Simulation summary

crystal & symmetry & system & measured & method & remark & result \\
\hline
V₅O₁₁ & C2, No. 5 & - & - & r2SCAN & - & formation energy -2.50 eV/atom \\
rubidium tetrathiotungstate & P2₁/m, No. 11 & - & - & r2SCAN & - & calculated band gap 2.43 eV \\
K₂PdP₂ & Cmcm, No. 63 & - & - & r2SCAN+rVV10 & - & magnetic moment 0.00 μB/atom \\
Heusler Co₂MnSb & - & transition: Curie & - & PBE linear response, Monte Carlo & - & Curie temperature by linear response 1018 K \\
NaBeSb & P6₃/mmc, No. 194 & - & - & r2SCAN+rVV10 & - & formation energy -0.29 eV/atom \\
CrRuAs & Pnma, No. 62 & - & - & PBE & - & volume 14.7 Å³/atom \\
Mg2HfTiO6 & R3 & - & - & PBE0 & - & band gap by PBE0 6.31 eV \\
LiRhF₆ & R3̄, No. 148 & - & - & r2SCAN & - & shear modulus 18 GPa; Young's modulus 43 GPa \\
Fe5Te2O12 & P-1 & - & - & r2SCAN+U & - & calculated least direct gap 1.12 eV \\
CoBrCl & Cc, No. 9 & - & - & r2SCAN & - & largest atomic moment 2.44 μB; magnetisation 0.00 T; lead of parallel spins over the best other order -34 meV per magnetic atom \\
chalcopyrite AgFeSe₂ & - & - & - & r2SCAN+rVV10 & - & magnetic moment 0.00 μB/atom \\
Sr₂MnRuO₆ & P4/mcc, No. 124 & - & - & r2SCAN & - & magnetic moment 0.10 μB/atom \\
Eu2HIF2 & P3m1 & - & - & r2SCAN & - & volume 19.4 Å³/atom \\
LiGdCl₄ & I4₁/a, No. 88 & - & - & r2SCAN & - & bulk modulus 42 GPa \\
Na₃Mn₂NiAs₃ & P4/nmm, No. 129 & - & - & r2SCAN & - & density 4.36 g/cm³; energy above competing phases 6 meV/atom; cohesive energy 3.14 eV/atom; states at Fermi level 0.25 per eV per atom \\
AgPtF₆ & P1̄, No. 2 & - & - & r2SCAN+rVV10 & - & density 6.59 g/cm³; energy above competing phases -71 meV/atom; cohesive energy 3.31 eV/atom \\
Zr3Ga2 & P4/mbm & - & volume = 19.94 Å³/atom (diffraction) & PBE & - & volume 20.1 Å³/atom \\
Mn2Rh3Ge & P-3m1 & - & - & a learned potential & - & height above the crystal of the lowest other structure that a search finds, as a learned potential, and not DFT, relaxes both 15 meV per atom \\
CuVF₈ & Cmmm, No. 65 & - & - & r2SCAN+U & - & calculated band gap 0.23 eV \\
CsMnVBr₆ & P3m1, No. 156 & - & - & r2SCAN+U+rVV10 & the magnetic order is undecided & magnetic moment 0.00 μB/atom \\
lutetium nickelate & R3, No. 146 & - & - & r2SCAN+U & - & calculated least direct gap 0.58 eV \\
LuHg₂F₇ & Imm2, No. 44 & - & - & r2SCAN & - & density 9.38 g/cm³; cohesive energy 3.77 eV/atom \\
LuSc₃O₆ & R3, No. 146 & - & - & HSE06 & - & calculated band gap 6.20 eV \\
Sr₃SbCl₃ & Pm3̄m, No. 221 & - & - & HSEsol & - & volume 34.4 Å³/atom \\
CuBr2 & C2/m & - & - & PBEsol & - & width W of the frontier d bands 1.00 eV; strongest hopping in the frontier d bands 0.132 eV; dimensions in which the strong hoppings join the ions 2; spread of the frontier d orbitals' levels 0.00 eV \\
Cs₂K₄BiP & P4/mmm, No. 123 & - & - & r2SCAN+rVV10 & - & magnetic moment 0.00 μB/atom \\
Cs2SrF4 & I4/mmm & - & - & HSE06 & - & calculated least direct gap 7.72 eV \\
U4SeS & P-6m2 & - & - & r2SCAN & - & energy given off on taking up solid Fe 0.00 eV per atom; mass that the first step takes up as Fe 0.0 % \\
Ni₉O₁₀ & Pmmm, No. 47 & - & - & r2SCAN+U & - & formation energy -1.08 eV/atom \\
Ti₃N & P6₃22, No. 182 & - & - & r2SCAN & - & density 4.75 g/cm³; energy above competing phases 14 meV/atom; cohesive energy 5.79 eV/atom; states at Fermi level 0.35 per eV per atom \\
RbCu₃O₄ & P4/mmm, No. 123 & - & - & a study of an altermagnet's splitting in HSE06 (with r2SCAN's k-mesh correction) & - & mean altermagnetic splitting in HSE06 0.098 eV \\
vanadium(IV) fluoride & P2₁/c, No. 14 & start: r²SCAN & - & G₀W₀@r2SCAN & - & band gap by G0W0 from r2SCAN 3.96 eV; least direct gap within one spin by G0W0 from r2SCAN 3.99 eV; splitting of the conduction edge between the spins by G0W0 from r2SCAN 0.00 eV; splitting of the valence edge between the spins by G0W0 from r2SCAN 0.00 eV \\